Formula  Space group  Case  Method  Remark  Result  observed
ScGa2AlN4  Ama2, #40  -  HSE06 hybrid DFT  -  calculated band gap E_g 4.28 eV  -
Pt3Pd7  P-1  Cu substituting for Pd (site 1 of 4), 1 in 21  optB88-vdW  doubtful: it includes the strain energy of another functional's geometry  substitution energy -0.29 eV  -
BaPdI4O12  P1, #1  Sn on the I site (Sn_I) (site 3 of 4), x_Sn = 12.5%  r2SCAN meta-GGA  -  cell spin magnetic moment 1 μB; maximum local spin moment 0.387 μB  -
LaRhSb2  -  (100) film, about 13 Å thick (on the ordered crystal's own axes), with Ce for the outermost La  DFT (PBEsol)  -  work function Φ 3.87 eV  -
vacancy-ordered double perovskite Rb2ZrCl6  Fm-3m  neutral Zr vacancy, 36-atom cell  DFT (PBEsol)  doubtful: the cell isn't fully relaxed  calculated largest energy gap near the Fermi level 3.057 eV; calculated E_gap (HOMO-LUMO) 0.000 eV  -
LaYFe2CGe2  Cm  (010) surface, 4.0 Å film  HSE06 hybrid DFT  doubtful: it includes the strain energy of another functional's geometry  surface formation energy 1.76 J/m²  -
Cs2SrMnBr6 (10-10) surface  P-3m1, #164  13.3 Å thick layer  HISS  -  electron affinity 1.48 eV  -
Sc4IrCuAuIn  P2/m, #10  -  vdW-DF2  doubtful: it includes the strain energy of another functional's geometry  mixing enthalpy with respect to R-3m Sc4IrCu2In and R-3m Sc4IrAu2In 2.779 meV per atom  -
Li2MgMnF6  R3, #146  Pt on the Li site (Pt_Li) (site 1 of 2), 1 out of 8  DFT (PBEsol)  -  substitution energy 8.53 eV  -
In2GaAs2Sb  P-3m1  -  r2SCAN meta-GGA  -  cell parameter a 3.969 Å; lattice parameter c 10.25 Å  -
NiAl2O4  I41/amd  Zn substituting for Ni, 1 in 4  r2SCAN meta-GGA  doubtful: the cells may differ in a second way, such as a distortion that only some of them made, so their differences needn't come from the stated change  density of electronic states g(E) within roughly 0.4 eV on either side of the Fermi level 0.103 states/eV per atom; maximum local spin moment 1.681 μB  -
Cd3Zn5S5Se3  Pm, #6  -  r2SCAN meta-GGA  -  cell parameter a 6.934 Å; b-axis lattice constant 3.994 Å; lattice parameter c 13.39 Å  -
Pd8Te7Cl  Cm, #8  pair in the close arrangement  MS0  doubtful: it includes the strain energy of another functional's geometry  E(pair) − E(isolated defects) -0.189 eV  -
Rb3CrH6  Fm-3m  Sr substituting for Rb (12-fold site), 1 in 12  MS0  -  maximum local spin moment 2.770 μB  -
AgAlO2 (silver aluminium oxide)  I-42d, #122  (110) surface, 7.0 Å thick layer  HSE06 hybrid DFT  -  surface formation energy 1.34 J/m²  -
Ba3ScAlBi4  Cm, #8  -  SevenNet-l3i5 (machine-learned potential)  -  compression modulus 28 GPa  -
Sn3Si5C3Ge5  Pm, #6  neutral C-on-Ge antisite defect (C_Ge) (site 2 of 5), simulation box of 32 atoms  rev-vdW-DF2  -  density of electronic states g(E) within roughly 0.4 eV on either side of the Fermi level 0.103 states/eV per atom  -
HfTaSe4  P-3m1, #164  neutral Ta-on-Hf antisite defect (Ta_Hf), 36-atom simulation cell, with respect to the elemental phases  mBEEF  doubtful: it includes the strain energy of another functional's geometry  energy of formation 2.12 eV  -
güggenite (MgCu2O3)  -  (010) surface, 4.7 Å thick layer  LDA+U  doubtful: it includes the strain energy of another functional's geometry  surface formation energy 1.77 J/m²  -
NbW3Mo6  P21/m, #11  -  r2SCAN meta-GGA  -  smallest interatomic separation 2.700 Å  -
K2Na3AuO4  C2/m  Rb dopant on a K site, 1/6 substitution  DFT-LDA  -  calculated largest energy gap near the Fermi level 1.644 eV; calculated E_gap (HOMO-LUMO) 1.644 eV  -
BaCaPb (101) surface  P4/nmm, #129  13.3 Å thick layer  r2SCAN+rVV10  -  electron affinity 3.81 eV  -
BiSb7O12  P1, #1  -  r2SCAN meta-GGA  doubtful: it includes the strain energy of another functional's geometry  mixing enthalpy with respect to P21/c Bi2O3 and P21/c Sb2O3 5.641 meV per atom  -
UPtAl (10-10) surface  P-62m, #189  17.8 Å thick layer  r2SCAN meta-GGA  -  work function Φ 3.09 eV  -
Zr5Sn3C  P63/mcm  -  r2SCAN meta-GGA  -  cell parameter a 8.478 Å; lattice parameter c 5.852 Å  a = 8.427, c = 5.8 Å (diffraction)
K4CdBi2 (11-20) surface  R-3m, #166  9.1 Å thick layer  HSE06 hybrid DFT  -  calculated band gap E_g 0.55 eV  -
Ti2NbAl3  P-3m1, #164  -  r2SCAN meta-GGA  -  calculated band gap E_g 0.00 eV  -
In3GaSe4  Cm, #8  Zn on the In site (Zn_In) (site 3 of 3), 1 out of 12  DFT-LDA  doubtful: it includes the strain energy of another functional's geometry  substitution energy 0.46 eV  -
Sr2PtNi3Sb4  P-4m2, #115  neutral Pt-on-Sb antisite defect (Pt_Sb) (site 2 of 3), 30-atom simulation cell, with respect to the elemental phases  optB88-vdW  doubtful: it includes the strain energy of another functional's geometry  energy of formation -0.18 eV  -
Cr4AuGaC2 (11-20) surface  P-6m2, #187  5.7 Å thick layer  r2SCAN meta-GGA  -  magnetization M 1.20 μB/atom  -
VW2GeSi5 (110) surface  I4mm, #107  9.0 Å thick layer  r2SCAN meta-GGA  -  average nearest-neighbor distance 2.515 Å; distance between the top and bottom atomic planes of the slab 7.105 Å; smallest interatomic separation 2.457 Å  -
Y2Se2Te  Immm, #71  -  DFT-LDA  -  calculated band gap E_g 1.14 eV  -